DFT results

When 6H-ZnS is calculated with HSE06+D3(BJ), the calculated max. energy gap near EF is 3.428 eV and the calculated HOMO-LUMO energy gap ΔEHL is 3.428 eV. Experimentally, ZnS (P63mc) has a band gap of 3.84 eV (6H).
We ran r2SCANh on phosphorus replacing oxygen (next to 2 Ta) in orthorhombic Ba₂ScTaO₆ (Amm2, #38) (16.7% P) and found that its calculated max. energy gap near EF is 0.561 eV, its calculated HOMO-LUMO energy gap ΔEHL is 0.000 eV, its cell spin magnetic moment is 1 μ_B and its max. atomic spin moment ms is 0.362 μ_B. As measured, undoped Ba2ScTaO6 (Fm-3m) has a band gap of 4.66 eV (powder, diffuse reflectance).
When antimony replacing silicon (site 1 of 2) in monoclinic GeSi₂N₄ (P2₁/m, #11) (12.5% Sb) is calculated with PW91, the calculated max. energy gap near EF is 1.870 eV and the calculated HOMO-LUMO energy gap ΔEHL is 0.000 eV.
When a neutral aluminum-site vacancy (site 2 of 2) in monoclinic SrAl₄O₇ (C2/c, #15) (24-atom cell) is calculated with HSE06@PBE, the calculated max. energy gap near EF is 3.192 eV, the calculated HOMO-LUMO energy gap ΔEHL is 1.002 eV, the cell spin magnetic moment is 3 μ_B and the max. atomic spin moment ms is 0.444 μ_B. Measurements on SrAl4O7 (C2/c) find an optical gap of 5.11 eV (powder, doped with 15% Dy3+, combustion synthesis, UV absorption).
We ran PBE+D3(BJ) on a neutral S interstitial in 1T-HfS2 (P-3m1) (27-atom cell) and found that its calculated max. energy gap near EF is 0.935 eV and its calculated HOMO-LUMO energy gap ΔEHL is 0.935 eV. In experiments on HfS2 (P-3m1), the band gap is 1.96 eV (n-type).
We ran r2SCAN+D3(BJ) on neutral antisite sulfur on the tungsten sublattice (site 1 of 3) in orthorhombic ordered W₀.₇₅Mo₀.₂₅S₂ (Pmm2, #25) (24-atom cell) and found that its calculated max. energy gap near EF is 0.452 eV and its calculated HOMO-LUMO energy gap ΔEHL is 0.137 eV. Experimentally, W0.75Mo0.25S2 (alloy, P63/mmc) has a band gap of 2.27 eV (1 layer, 300 K, scanning tunnelling spectroscopy).
When In3Al3SbP2As3 (P31m) is calculated with PBE+D3, the calculated max. energy gap near EF is 0.812 eV and the calculated HOMO-LUMO energy gap ΔEHL is 0.812 eV.
We ran PBE0@PBE on Sb4SSe3Te2 (P1) and found that its calculated max. energy gap near EF is 1.080 eV and its calculated HOMO-LUMO energy gap ΔEHL is 1.080 eV.
When bromine replacing selenium in monoclinic Li₃PSeS₃ (Cm, #8) (1 in 8) is calculated with HSE (remark: doubtful), the calculated max. energy gap near EF is 1.617 eV.
When germanium replacing phosphorus in rhombohedral BP (R3̄m, #166) (12.5% Ge) is calculated with GFN1-xTB (tight binding), the calculated max. energy gap near EF is 0.610 eV and the calculated HOMO-LUMO energy gap ΔEHL is 0.000 eV. In experiments on undoped BP (F-43m), the band gap is 2.0 eV (300 K).
We ran HSE on a neutral chlorine-site vacancy (5-fold site) in cubic Li₆VCl₈ (Fm3̄m, #225) (30-atom cell) and found that its calculated max. energy gap near EF is 2.255 eV, its calculated HOMO-LUMO energy gap ΔEHL is 1.787 eV, its cell spin magnetic moment is 7 μ_B and its max. atomic spin moment ms is 2.916 μ_B.
When chlorine replacing oxygen (site 2 of 2) in trigonal Mg₂SiO₄ (P3̄m1, #164) (1 in 24) is calculated with GGA-PBEsol, the calculated max. energy gap near EF is 3.248 eV and the calculated HOMO-LUMO energy gap ΔEHL is 0.000 eV. Experiment gives undoped Mg2SiO4 (forsterite, Pnma) an optical gap of 7.5 eV (single crystal, onset of absorption, possibly excitonic, band gap may be higher, optical transmission).
When Pt substituting for Cu in Cu2InGaO4 (P-3m1) (1 in 8) is calculated with HSE (remark: doubtful), the calculated max. energy gap near EF is 0.566 eV.
When a neutral nitrogen interstitial in monoclinic In₄AlGaN₆ (Cm, #8) (36-atom cell) is calculated with LDA, the calculated max. energy gap near EF is 0.443 eV and the calculated HOMO-LUMO energy gap ΔEHL is 0.000 eV.
When rhombohedral SnZnTe₂ (R3m, #160) is calculated with HSE06@PBE, the calculated max. energy gap near EF is 0.558 eV and the calculated HOMO-LUMO energy gap ΔEHL is 0.558 eV.
We ran GGA-PBEsol on a neutral interstitial oxygen atom in monoclinic ordered Mg₀.₃₇₅Zn₀.₆₂₅S₀.₅Se₀.₅ (Pm, #6) (32-atom cell) and found that its calculated max. energy gap near EF is 1.587 eV and its calculated HOMO-LUMO energy gap ΔEHL is 1.587 eV.